crystal & symmetry & system & functional & remark & result & measured \\
\hline
Bi3GaS3Te3 & Pm & - & r²SCAN+rVV10 & - & V/N 30 Å^3/atom & - \\
Hf4Ga2S & C2/m & - & PET-OMat-S (machine-learned potential) & - & bulk elastic modulus 127 GPa & - \\
Na2OsCl6 & R-3 & -0.5% biaxial strain in the (0001) plane & r²SCAN+rVV10 & doubtful & V/N 23 Å^3/atom & - \\
BaCaTi2O6 & Pmm2 & +2.4% biaxial strain in the (100) plane, other dimensions held & HSE06 & - & calculated minimum vertical band gap 4.344 eV & - \\
TaSTe & F-43m & - & LAK & - & E_f -0.7 eV per atom & - \\
TaWRuNi5 & Amm2 & - & r2SCAN & - & V/N 12 Å^3/atom & - \\
Pb3Hf2S7 & I4/mmm & - & r²SCANh & - & calculated band gap 1.5 eV & - \\
NpCo2 & Fd-3m & - & LDA & doubtful & V/N 13 Å^3/atom & volume = 14.56 Å³/atom (diffraction) \\
cubic perovskite KNbO3 & - & +1% uniaxial deformation along [001] & rMGGAC & - & onset of the high-absorption region (α ≥ 10/μm) 2.970 eV; R(589 nm) 18.79 %; RI at 589 nm 2.530; Im(ñ) at 589 nm 0.000; RI at 193 nm 0.781; Im(ñ) at 193 nm 0.460 & unstrained KNbO3 (Amm2): refractive index = 2.3 \\
NbAg3 & P4/nmm & - & vdW-DF-cx & - & calculated band gap 0.0 eV & - \\
RbICl6 & R-3m & - & revM11 & - & calculated band gap 6.8 eV & - \\
CaAuAl4Ge2 & R-3m & - & r2SCAN & - & V/N 20 Å^3/atom & - \\